Calculated properties

Calculations on a freestanding sheet of magnesium aluminum hydride MgAl₂H₈ with PBEsol yield a lattice constant a of 5.223 Å and a height between the outermost atoms of 6.791 Å.

With PBE, we obtain for ordered Sc₀.₈In₀.₂N (R-3m, #166) (-1% (0001) biaxial strain) a strain normal to the (0001) plane of 0.465 %.

Calculations on Mo (Im-3m) with r²SCAN yield a bulk modulus of 272 GPa. When it is measured, the bulk modulus is 272.5 GPa (300 K).

With GLLB-SC, we obtain for ordered Mg₀.₅Cd₀.₂₅Hg₀.₂₅Te (Cm, #8) (-1% (010) biaxial strain) a hole mass (harmonic mean over directions) of 0.413 m_e.

Calculations on NaCl-type InSb with PBEsol yield a computed band gap of 0.00 eV. As measured, InSb (ZnS type, F-43m) has a band gap of 0.17 eV (298 K).

With PET-OMAD-S (machine-learned potential), we obtain for a sheet of C (-2% uniaxial strain in its plane, at right angles to a shortest lattice vector) (remark: without LO-TO splitting) a top optical phonon of 1638 cm-1.

With HSE06, we obtain for Sr2ZrTiO6 (Fm-3m) a computed smallest direct gap of 3.907 eV.

Calculations on TiO2 (P42/mnm) (on the lattice of SnO2) with r²SCAN yield a computed band gap of 1.80 eV. Experiment gives unstrained TiO2 (anatase, I41/amd) a band gap of 3.2 eV.

Calculations on Li4CuCoO4 (P2/m) (+0.5% biaxial strain in the (001) plane) with RPBE yield a net moment of 0.03 μB/atom.

Calculations on the hafnium tin oxide HfSn₃O₈ (Pmmm, #47) with PBEsol yield a lattice constant a of 3.546 Å, a lattice constant b of 5.070 Å, a lattice constant c of 7.250 Å, a density of 8.441 g/cm³, a mean distance to the nearest neighbour of 2.182 Å and a shortest distance from O to its first shell of neighbours of 2.181 Å.

With PBEsol, we obtain for NaReO4 (I41/amd) a static permittivity of 4.8.

Calculations on ordered In₁.₅Ga₀.₅S₃ (R3, #146) (-3% (0001) biaxial strain) with r²SCAN yield a volume of 20.5 Å³/atom.

Calculations on intermetallic Fe₄CoPdNi₂ (Amm2, #38) (+3% (001) biaxial strain) with PBEsol yield a volume of 11.9 Å³/atom.

Calculations on the zinc lead oxide ZnPbO₂ (P4mm, #99) with vdW-DF-cx (remark: doubtful: it relaxed to a cell whose proportions differ from the given one's by over 8%) yield a volume of 14.9 Å³/atom.

Calculations on Sr3SnTi2O9 (P4/mmm) with PBEsol yield an energy of formation of -2.88 eV/atom.

Calculations on ordered PbS₀.₂Te₀.₈ (I4/mmm, #139) (+0.75% (001) biaxial strain) with PBE (remark: doubtful) yield a hole mass (harmonic mean over directions) of 0.146 m_e.